Simulation summary

r2SCAN+rVV10 predicts that antimony at the tellurium position (site 3 of 4) in Mo3Te8V (P-6m2) (on 1 of 24 sublattice sites) has a substitution energy of 1.17 eV.
DFT-PBEsol gives the (100) CoGe2Ti surface (P4/nmm) (5.5 Å thick film) a work function of 4.50 eV.
HSEsol gives the (11-20) SSbSc2 surface (R3m) (9.3 Å thick film) (remark: doubtful: it includes the strain energy of another functional's geometry) a surface energy of 1.01 J/m2.
HISS gives the (100) BeGeN2 surface (Pna21) (10.3 Å thick film) a calculated smallest direct gap of 3.302 eV. As measured, bulk BeGeN2 (Pmc21) has a band gap of 4.9 eV (powder, diffuse reflectance).
DFT-HSE06 predicts that antimony at the tellurium position in Cu2MgSnTe4 (P-42m) (on 1 of 16 sublattice sites) (remark: doubtful: it includes the strain energy of another functional's geometry) has a substitution energy of 1.54 eV.
DFT-PBEsol predicts that the (11-20) As2In5N2Sb surface (R3m) (6.0 Å thick film) has a surface energy of 0.41 J/m2.
DFT (LDA) gives silicon at the arsenic position (site 1 of 4) in AlAs2Ga2Sb (P3m1) (on 1 of 12 sublattice sites) (remark: doubtful: it includes the strain energy of another functional's geometry) a substitution energy of 1.17 eV.
DFT-r2SCAN predicts that zirconium at the tantalum position in Au3Se4Ta (P-43m) (on 1 of 4 sublattice sites) has a calculated widest gap near the Fermi level of 0.631 eV and a calculated gap between filled and empty levels of 0.000 eV.
DFT-PBEsol gives chlorine at the sulfur position (site 2 of 2) in S3Sc6Se2 (C2/m) (on 1 of 9 sublattice sites) a density of states within about 0.4 eV of the Fermi level of 0.540 states/eV per atom.
DFT-r2SCAN predicts that Pd3V2 (I4/mmm) has a lattice constant a of 2.692 Å, a lattice constant c of 19.42 Å, a density of 9.939 g/cm³, a mean distance to the nearest neighbour of 2.662 Å and a shortest distance between two atoms of 2.655 Å.
PET-OMat-S (machine-learned potential) gives the (010) surface of AgSbTe2 (C2/m) (8.6 Å film) a surface energy of 0.23 J/m2.
DFT-HSE06 gives the (100) BiBrMnS2 surface (C2/m) (18.7 Å thick film) (remark: not the ground state) a largest spin moment on one atom of 4.630 μB.